Computed values

1. O6Pb2ScTa in Pmm2: GGA-PBE (remark: doubtful) hole effective mass (harmonic mean over directions) 0.575 m_e
2. orthorhombic InS in Pnnm, +3% shear strain between [100] and [001]: SevenNet-0 (machine-learned potential) (remark: doubtful: it relaxed to a cell whose proportions differ from the given one's by over 8%; without LO-TO splitting) highest phonon wavenumber at q = 0 (without LO–TO splitting) 279 cm^-1; vs expt.: unstrained InS (Pnnm): highest zone-centre phonon = 317.6 cm⁻¹ (single crystal, 300 K, Raman scattering)
3. CaCuOS in Pmmm: DFT-LDA average electron speed at the Fermi level 5.797 10⁵ m/s
4. fluorite-type CoSi2 in Fm-3m, +1% biaxial strain in the (001) plane: SevenNet-l3i5 (machine-learned potential) (remark: without LO-TO splitting) highest phonon wavenumber at q = 0 (without LO–TO splitting) 315 cm^-1
5. CuAu-ordered AsGa2P: GGA-PBE (remark: doubtful) static dielectric constant ε_0 15
6. CdO4Zn3 in Cm: GGA-PBE lattice parameter a 12.38 Å, b-axis length 3.364 Å, lattice constant c 5.860 Å, mass density 5.734 g cm⁻³, ⟨d_NN⟩ 2.026 Å, conventional unit cell angle β 117.8 degrees
7. CHgSSi in P3m1: MACE-MPA-0 (machine-learned potential) (remark: doubtful: it relaxed to a cell whose proportions differ from the given one's by over 8%) volume per atom 17 A^3/atom
8. GeO2 in C2/c: optB88-vdW volume per atom 15 A^3/atom; vs expt.: GeO2 (P42/mnm): volume = 9.21 Å³/atom (diffraction)
9. bismuth, two-dimensional crystal: GGA-PBEsol mean 2D Young's modulus 24.90 N/m
10. CuNiRu in Fmm2: DFT-LDA (remark: doubtful: it includes the strain energy of another functional's geometry) E_form 0.4 eV atom⁻¹
11. AlNbO6Pb2 in P4/mmm: GGA-PBEsol hole effective mass (harmonic mean over directions) 0.442 m_e
12. zinc metastannate in R3c, under biaxial strain of +1% in the (0001) plane: rigid-ion Morse (force field) strain energy E_s 2.266 meV per atom, average in-plane stress (tensile positive) 3.250 GPa